| Compound | Symmetry | experimental value | Functional | Volume [A^3/atom] |
|---|---|---|---|---|
| monoclinic CdBiS2Br | No. 12 | volume = 24.94 Å³/atom (293 K, diffraction) | MACE-MPA-0 (machine-learned potential) | 26.3 |